First-principles data

AM05 gives TaAs in P-62m a volume of 19.5 Å³ per atom.

GFN1-xTB (tight binding) predicts that Ti3S4SeTe in P3m1 (remark: doubtful: it relaxed to a cell whose proportions differ from the given one's by over 8%) has a volume of 17.9 Å³ per atom.

DFT (r2SCAN) predicts that Sr2CaBN3 in P4/mmm has a volume of 16.6 Å³ per atom.

When SbGaCl6 (P21/c) is measured, the volume is 29.48 Å³/atom (diffraction). rev-vdW-DF2 predicts that SbGaCl6 in C2 has a volume of 26.3 Å³ per atom.

PET-OMat-S (machine-learned potential) gives ordered Al0.75Ga0.25O in C2 ((001) biaxial strain, ε = -2%) a volume of 12.7 Å³ per atom.

PET-OMAD-S (machine-learned potential) gives K2CdSiTe4 in Fmm2 ((010) biaxial strain, ε = +0.75%) a volume of 31.9 Å³ per atom.

DFT-PBEsol predicts that K2ZrTiO6 in Cm (+0.8% uniaxial strain along [100]) has a volume of 13.3 Å³ per atom.

Measurements on RhSn2 (I4/mcm) find a volume of 19.37 Å³/atom (diffraction). DFT-PBEsol gives RhSn2 in Cmce a volume of 20.2 Å³ per atom.

r2SCAN+rVV10 gives NiPtBi3 in P21/m (at p = 6 GPa) a volume of 21.5 Å³ per atom.

Experimentally, C3H10Cl2N2O4 (P-1) has a volume of 9.76 Å³/atom (100 K, diffraction). MACE-MPA-0+D3(BJ) (machine-learned potential) predicts that C3H10Cl2N2O4 in P-1 has a volume of 10.3 Å³ per atom.

GAM gives YGe2 in I41/amd a volume of 22.2 Å³ per atom.

PET-MAD-S 1.6 (machine-learned potential) gives LiAlSnSe4 in I-4 a volume of 26.7 Å³ per atom.

MACE-MPA-0 (machine-learned potential) gives Mo5Pt4Mn in P4/mmm a volume of 14.9 Å³ per atom.

DFT-PBEsol predicts that CdZr2Mo in P4/mmm has a volume of 19.6 Å³ per atom.

As measured, Si (Fd-3m) has a volume of 20.02 Å³/atom (diffraction). MACE-MPA-0 (machine-learned potential) gives beta-tin Si in I41/amd a volume of 15.2 Å³ per atom.

DFT-PBEsol gives SrPtPb in P63/mmc (remark: doubtful: it relaxed to a cell whose proportions differ from the given one's by over 8%) a volume of 25.1 Å³ per atom.